Computed values

HSE gives Ni1 O3 Pd1 (R-3, no. 148) a calculated Eg^dir of 2.74 eV.
r2SCAN+rVV10 gives In1 K1 Mg1 Sb2 (Cmme, no. 67) a formation energy of -0.48 eV per atom.
GGA-PBE gives Cl1 Ga1 S1 (Pca2_1, no. 29) a net magnetization of 0.00 μB per atom.
r²SCAN gives In2 Rb1 S4 Tl1 (P4/mcc, no. 124) a net magnetization of 0.00 μB per atom.
Experimentally, AgF2 (alpha-AgF2, Pbca) has a band gap of 2.2 eV (ceramic, spectroscopic ellipsometry). DD-r2SCANH with spin-orbit coupling predicts that AgF2 (I4/mcm) has a calculated band-gap energy of 0.59 eV.
r2SCAN+rVV10 predicts that α-SnS (Pnma, no. 62) (orbitals: S Sn) has a calculated energy gap of a single layer in vacuum of 1.87 eV.
r²SCAN predicts that H6 Na2 Pd3 Rb4 (I4/mmm, no. 139) has a calculated band-gap energy of 0.83 eV.
r²SCAN predicts that EuCr2Si2 (I4/mmm) has a max. atomic moment of 6.64 μB, a magnitude of the spin polarization at the Fermi level of 51 % and an E(lowest non-FM order) − E(FM) of -133 meV per magnetic atom.
HSE06+D3 gives CdI2-type TiBr2 a max. atomic moment of 1.56 μB, a spontaneous magnetization of 0.00 T and an E(lowest non-FM order) − E(FM) of -40 meV per magnetic atom.
r²SCAN predicts that C1 Hf1 N3 Zr3 (Pm-3m, no. 221) has a volumetric mass density of 8.62 g/cm³, an atomisation energy per atom of 7.40 eV per atom and a density of states at the Fermi energy of 0.29 per eV per atom.
r2SCAN+rVV10 predicts that Ag1 Na1 S1 (Fddd, no. 70) has a modulus of rigidity (G) of 9 GPa and an elastic modulus of 24 GPa.
GGA-PBE predicts that Bi2Br3F3 (P1) (no spin) has a cell volume per atom of 26.4 Å³ per atom.
r²SCAN predicts that CsFeGeO4 (P63) has a volumetric mass density of 4.26 g/cm³, a signed distance to the hull of all other phases (positive above) of 15 meV/atom and an atomisation energy per atom of 4.78 eV per atom.
GGA-PBE predicts that B2 Be1 C2 (P6_3/mmc, no. 194) (spin polarisation off) has a cell volume per atom of 7.9 Å³ per atom.
r²SCAN predicts that Al1 Cu1 F6 Rb1 (P4mm, no. 99) (bands: r2scan) has a frontier d bandwidth Wd of 2.01 eV, a dominant hopping parameter t for the frontier d bands of 0.233 eV, a dimensionality of the strong-hopping network of 2 and an on-site energy spread within the frontier d manifold of 0.65 eV.
r2SCAN+rVV10 gives rock salt YSb(100) (Fm-3m, no. 225) a surface energy per unit area of 0.74 J/m².
r²SCAN gives UOs2P2 (I4/mmm) a bulk modulus of 195 GPa.
GGA-PBE predicts that As2 K3 Mn2 Sb2 (P4mm, no. 99) has a formation energy of -0.28 eV per atom.
r²SCAN predicts that NbNi2Be3 (P6/mmm) has a bulk modulus of 190 GPa.
HSE gives H1 Ir1 S2 (Pnnm, no. 58) a calculated Eg^dir of 1.95 eV.
HSE gives NiGeTeO6 (R3) a calculated Eg^dir of 2.37 eV.
GGA-PBE gives Cu1 Gd2 Mg1 (Fm-3m, no. 225) a max. atomic moment of 7.11 μB, a spontaneous magnetization of 0.00 T, a magnitude of the spin polarization at the Fermi level of 0.0 % and an E(lowest non-FM order) − E(FM) of -6 meV per magnetic atom.
In the lab, Be1 O1 (wurtzite, P63mc) shows a formation enthalpy of -608 kJ/mol, or -3.15 eV/atom. r²SCAN predicts that Be1 O1 (P6_3mc, no. 186) has a formation energy of -2.98 eV per atom.
r2SCAN+rVV10 predicts that As1 Rb3 Se4 (Pnma, no. 62) has a calculated band-gap energy of 1.66 eV.